DFT (r2SCAN) run on orthorhombic PdNiSi2 (Pmn2_1, #31) finished: volume = 13.4 Å3/atom
PBEsol+D3 run on NaH (Fm-3m) finished: volume = 13.3 Å3/atom; vs experiment: volume 14.53 Å³/atom (diffraction)
PET-OMat-S+D3(BJ) (machine-learned potential) run on rhombohedral Y4AlGaN6 (R3, #146) finished: volume = 15.2 Å3/atom
PET-OMat-S (machine-learned potential) run on tetragonal AlIn2GaN4 (P-42m, #111) finished: volume = 13.5 Å3/atom
PBE+D3(BJ) run on Mo4S5Te3 (Pm) finished: volume = 19.8 Å3/atom
PET-OMAD-S (machine-learned potential) run on MoSi2-type Ti2Pd (I4/mmm) finished: volume = 15.5 Å3/atom; vs experiment: volume 16.00 Å³/atom (diffraction)
PET-OMat-S (machine-learned potential) run on Mn3CuN (R-3m) (remark: not the ground state) finished: volume = 10.9 Å3/atom
DFT-PBEsol run on wurtzite HgTe finished: volume = 34.5 Å3/atom; vs experiment: HgTe (F-43m): volume 33.70 Å³/atom (diffraction)
DFT-PBEsol run on triclinic SnGeSi2O8 (P-1, #2) finished: volume = 9.2 Å3/atom
DFT (LDA) run on MgCu2 (Fd-3m) finished: volume = 13.4 Å3/atom; vs experiment: volume 14.42 Å³/atom (diffraction)
GFN1-xTB (tight binding) run on Ge finished: volume = 24.4 Å3/atom; vs experiment: volume 22.64 Å³/atom (298 K, diffraction)
DFT (r2SCAN) run on galena (PbS) (Fm-3m, #225) finished: volume = 26.6 Å3/atom; vs experiment: volume 25.98 Å³/atom (200 K, diffraction)